DFT-PBEsol gives a (110)-cut slab of ZrSiO4 (thickness: approx. 9 Å) a VBM depth below vacuum of 7.9 eV.
PBE+D3(BJ) predicts that a sheet of MgSn5O6 (space group Cm) (1 layer) (remark: doubtful) has a VBM depth below vacuum of 5.3 eV.
DFT (r2SCAN) gives the (001) surface of ZrTiO4 (space group P21) (5.1 Å film) a VBM depth below vacuum of 4.6 eV.
r²SCAN+D4 gives an ultrathin sheet of brucite MgH2O2 (3-layer slab) a VBM depth below vacuum of 4.8 eV.
DFT (LDA) predicts that an ultrathin sheet of ordered InTe0.5Se0.5 (remark: doubtful) has a VBM depth below vacuum of 5.9 eV.
DFT-PBEsol predicts that ordered Mg0.5Zn0.5Te(11-20) (space group P3m1) (d_slab = 6.6 Å) has a VBM depth below vacuum of 5.6 eV.
HSE06@PBE predicts that rock-salt MgS(001) (d_slab = 10.4 Å) has a VBM depth below vacuum of 6.3 eV.
r²SCAN+D3(BJ)-ATM predicts that ordered GaP0.5Sb0.5(11-20) (space group R3m) (d_slab = 4.1 Å) has a VBM depth below vacuum of 5.4 eV.
PBE+D4 gives NaCl-type SrO(001) (d_slab = 15.4 Å) a VBM depth below vacuum of 3.5 eV.
DFT-PBEsol gives InAl2GaAs3Sb(010) (space group Cm) (d_slab = 10.4 Å) a VBM depth below vacuum of 5.0 eV.
RPBE gives Zn2Ti3O8(0001) (space group R-3m) (d_slab = 4.7 Å) a VBM depth below vacuum of 6.2 eV.
optB86b-vdW predicts that Cd2MgS3(11-20) (space group P3m1) (d_slab = 4.1 Å) has a VBM depth below vacuum of 6.3 eV.
DFT (r2SCAN) gives Hg4ZnSeTe4(11-20) (space group R3m) (d_slab = 4.5 Å) a VBM depth below vacuum of 5.3 eV.
DFT (r2SCAN) predicts that cubic AlN(110) (space group F-43m) (d_slab = 9.3 Å) has a VBM depth below vacuum of 5.9 eV. Experimentally, AlN (P63mc) has an ionisation energy of 9.5 eV (air-exposed epitaxial film, unchanged after sputter and anneal, synchrotron ARUPS).
rev-vdW-DF2 predicts that a (0001)-cut slab of MgTiO3 (~9 Å thick, outermost Ti replaced by Sn) has a VBM depth below vacuum of 5.9 eV.
rev-vdW-DF2 gives a sheet of 3R-MoS2 (space group R3m) (5 layers) (remark: doubtful) a VBM depth below vacuum of 5.5 eV. Measurements on MoS2 (2H monolayer, P63/mmc) find an ionisation energy of 6.02 eV (monolayer, UPS).
HSE06@PBE gives KMgAs(11-20) (space group P6_3mc) (d_slab = 8.9 Å) a VBM depth below vacuum of 3.1 eV.
HSE06@PBE gives ZrSnS4(110) (space group Imma) (d_slab = 7.6 Å) a VBM depth below vacuum of 6.7 eV.
DFT (r2SCAN) gives the (010) surface of BeZn2S2Se (space group Imm2) (11.1 Å film) a VBM depth below vacuum of 6.0 eV.
rev-vdW-DF2 predicts that an ultrathin sheet of CdPSe3 (space group R-3) (2-layer slab) has a VBM depth below vacuum of 5.8 eV.
PBE+D3(BJ) gives an ultrathin sheet of ordered In0.5Ga0.5Se (space group P-3m1) (2-layer slab) a VBM depth below vacuum of 5.7 eV.
RPBE+D3 predicts that α-Ga2O3(0001) (space group R-3c) (d_slab = 6.7 Å) has a VBM depth below vacuum of 7.2 eV.
HSE06@PBE predicts that chalcopyrite LiInSe2(110) (space group I-42d) (d_slab = 8.4 Å) has a VBM depth below vacuum of 6.6 eV.
hybrid DFT (HSE06) predicts that zinc-blende CuCl(110) (space group F-43m) (d_slab = 9.4 Å) has a VBM depth below vacuum of 6.4 eV.
DFT (r2SCAN) predicts that GeSi2(010) (space group Imm2) (11.8 Å film with H-terminated surfaces) has a VBM depth below vacuum of 4.7 eV.
DFT (r2SCAN) gives V2O5(010) (space group Pmmn) (d_slab = 17.4 Å) a VBM depth below vacuum of 6.5 eV.
DFT-PBE gives BeZnSe2(11-20) (space group P3m1) (d_slab = 5.8 Å) a VBM depth below vacuum of 6.0 eV.
DFT-PBEsol gives the (11-20) surface of SnCSi6 (space group R3m) (3.8 Å film) a VBM depth below vacuum of 4.7 eV.
HSE06@PBE gives ordered Ga0.5Al0.5As(11-20) (space group P3m1) (d_slab = 4.0 Å) a VBM depth below vacuum of 6.0 eV.
DFT-PBE gives an ultrathin sheet of PbO a VBM depth below vacuum of 4.7 eV.
DFT-PBE gives wurtzite BN(11-20) (d_slab = 8.9 Å) a VBM depth below vacuum of 6.6 eV.
PBEsol+D3 predicts that an ultrathin sheet of Sb2Te3 (space group R-3m) (2-layer slab) has a VBM depth below vacuum of 4.5 eV.